Crystal & Space group & Case & Theory & Remark & Result & measured \\
\hline
hexagonal AlZr & P$\bar{6}$m2, no. 187 & - & PBE & doubtful & mean Fermi velocity ⟨v$_F$⟩ 3.395 10⁵ m/s & - \\
simple cubic Bi & Pm-3m & - & PBE & doubtful & mean Fermi velocity ⟨v$_F$⟩ 16.47 10⁵ m/s & - \\
TlInNP & R3m & at 6 GPa & LDA & doubtful & mean Fermi velocity ⟨v$_F$⟩ 4.234 10⁵ m/s & - \\
L12 Au$_3$Ni & - & pressurized to 4 GPa & PBEsol & - & mean Fermi velocity ⟨v$_F$⟩ 4.938 10⁵ m/s & - \\
orthorhombic Se (selenium) & Pbam, no. 55 & - & LDA & doubtful & mean Fermi velocity ⟨v$_F$⟩ 11.31 10⁵ m/s & - \\
B2 IrAl & Pm$\bar{3}$m, no. 221 & - & r2SCAN & - & mean Fermi velocity ⟨v$_F$⟩ 5.044 10⁵ m/s; melting point 2591 K & melting point = 2393 K (phase-diagram study by thermal analysis) \\
CoFe & R-3m & +1.5% uniaxial strain along [0001], other dimensions held & PBEsol & - & mean Fermi velocity ⟨v$_F$⟩ 2.763 10⁵ m/s; maximum spin magnetic moment on a single atom 2.388 μB; total energy per atom referenced to zero strain 2.262 meV atom⁻¹; axial stress under uniaxial loading (tensile positive) 5.261 GPa & unstrained CoFe (Pm-3m): ordered moment = 2.9 μB (for Fe) \\
cubic WMn$_2$Sn & Fm$\bar{3}$m, no. 225 & biaxially strained by +3.6% in the (001) plane, cell otherwise fixed & PBE & - & mean Fermi velocity ⟨v$_F$⟩ 2.507 10⁵ m/s; total energy per atom referenced to zero strain 54.16 meV atom⁻¹; mean in-plane stress σ$_∥$ (positive = tensile) 15.82 GPa & - \\
tetragonal GaSb (gallium antimonide) & P4/mmm, no. 123 & - & r2SCAN & doubtful & mean Fermi velocity ⟨v$_F$⟩ 8.802 10⁵ m/s & - \\
SnPb3 & P3m1 & - & LDA & - & mean Fermi velocity ⟨v$_F$⟩ 4.354 10⁵ m/s & - \\
orthorhombic SnAsGe$_2$ & Pmm2, no. 25 & - & LDA & - & mean Fermi velocity ⟨v$_F$⟩ 9.656 10⁵ m/s & - \\
tetragonal TiO (titanium monoxide) & P4$_2$/mmc, no. 131 & pressurized to 10 GPa & r2SCAN & - & mean Fermi velocity ⟨v$_F$⟩ 2.271 10⁵ m/s & - \\